{"compound": "GaB5N4P2", "space_group": "Amm2, no. 38", "method": "PBE+D3(BJ)", "remark": "doubtful: the gap is so narrow that the bands may be inverted", "m_h* (harmonic average over directions) [mₑ]": 0.513}
{"compound": "GeSi4", "space_group": "R-3m, no. 166", "method": "PBEsol", "m_h* (harmonic average over directions) [mₑ]": 0.189}
{"compound": "AlGaB2N4", "space_group": "Amm2", "system": "-2% uniaxial strain along [001]", "method": "PW91", "m_h* (harmonic average over directions) [mₑ]": 0.641}
{"compound": "Pb2ZrTiO6", "space_group": "R3m, no. 160", "system": "(0001) biaxial strain, ε = +0.8%", "method": "LDA", "m_h* (harmonic average over directions) [mₑ]": 0.589, "energy relative to the unstrained structure [meV/atom]": 1.588, "⟨σ_∥⟩ (tension positive) [GPa]": 2.429}
{"compound": "WMoO6", "space_group": "Pmn21, no. 31", "system": "(010) biaxial strain, ε = +1%", "method": "rev-vdW-DF2", "m_h* (harmonic average over directions) [mₑ]": 1.904, "energy relative to the unstrained structure [meV/atom]": 2.186, "⟨σ_∥⟩ (tension positive) [GPa]": 2.817}
{"compound": "β-NaFeO2-type MgSiN2", "system": "cell parameters taken from MnSiN2", "method": "PBEsol", "m_h* (harmonic average over directions) [mₑ]": 1.493}
{"compound": "Ca2ScVO6", "space_group": "I4/m, no. 87", "system": "+2% biaxial (001) strain at constant perpendicular cell length", "method": "r2SCAN+rVV10", "remark": "doubtful", "m_h* (harmonic average over directions) [mₑ]": 2.210}
{"compound": "Sc2GeHfO7", "space_group": "Cm", "system": "+2% biaxial strain in the (001) plane", "method": "r2SCAN", "remark": "doubtful", "m_h* (harmonic average over directions) [mₑ]": 3.136}
{"compound": "PbGeO2", "space_group": "P4/nmm, no. 129", "method": "rVV10", "remark": "doubtful", "m_h* (harmonic average over directions) [mₑ]": 1.712}
{"compound": "Sb2Se3", "system": "sheet", "method": "LDA", "m_h* (harmonic average over directions) [mₑ]": 0.593}
{"compound": "Ba2TiSnO6", "space_group": "P4/mmm, no. 123", "system": "(100) biaxial strain, ε = -2.4%", "method": "r2SCAN", "remark": "doubtful", "m_h* (harmonic average over directions) [mₑ]": 1.134}
{"compound": "Al8P3As5", "space_group": "P2", "system": "on the lattice of Ga8P3As5", "method": "r2SCAN", "m_h* (harmonic average over directions) [mₑ]": 0.308}
{"compound": "Zn2CdSe3", "space_group": "Cmc21", "system": "on the lattice of Zn2CdS3", "method": "r2SCAN", "m_h* (harmonic average over directions) [mₑ]": 0.341}
{"compound": "Al4PAs3", "space_group": "Cm", "system": "-2.25% biaxial strain in the (001) plane", "method": "PBEsol+D3(BJ)", "m_h* (harmonic average over directions) [mₑ]": 0.340}
{"compound": "rock-salt MgS", "space_group": "Fm-3m, no. 225", "system": "(001) biaxial strain, ε = -1%", "method": "PBE", "m_h* (harmonic average over directions) [mₑ]": 0.518}
{"compound": "MgSn2ZnO4", "space_group": "P4mm, no. 99", "method": "AM05", "m_h* (harmonic average over directions) [mₑ]": 0.692}
{"compound": "orthorhombic CsPbBr3", "space_group": "Pnma", "system": "+2% uniaxial strain along [100], other dimensions held", "method": "PBE", "m_h* (harmonic average over directions) [mₑ]": 1.638, "lab value": "unstrained CsPbBr3 (Pnma): hole mass 0.26 m_e (angle-resolved photoelectron spectroscopy)"}
{"compound": "MgCdZn2O4", "space_group": "Ima2, no. 46", "method": "PBEsol", "m_h* (harmonic average over directions) [mₑ]": 0.553, "total-energy difference E − E(ordered Pm) [meV/atom]": -0.325}
{"compound": "Ga4Al3P7", "space_group": "Cm, no. 8", "system": "cell parameters taken from Ga4Al3As7", "method": "PBEsol", "m_h* (harmonic average over directions) [mₑ]": 0.222}
{"compound": "arsenopyrite (FeAsS)", "system": "(100) biaxial strain, ε = +2%", "method": "LDA", "m_h* (harmonic average over directions) [mₑ]": 1.700}
{"compound": "BiScAl2O6", "space_group": "I-42m, no. 121", "method": "BLYP", "m_h* (harmonic average over directions) [mₑ]": 1.128}
{"compound": "Bi3SbTe6", "system": "sheet, +1.5% biaxial strain in its plane", "method": "PBE+D3(BJ)", "m_h* (harmonic average over directions) [mₑ]": 0.525, "energy relative to the unstrained structure [meV/atom]": 3.410, "mean in-plane stress (σ_xx + σ_yy)/2 (negative in compression) [N/m]": 1.100}
{"compound": "LaScY2O6", "space_group": "P3m1, no. 156", "method": "PBE", "remark": "doubtful", "m_h* (harmonic average over directions) [mₑ]": 1.520}
{"compound": "Sc2InAl2N5", "space_group": "R-3m, no. 166", "method": "LDA", "m_h* (harmonic average over directions) [mₑ]": 0.623}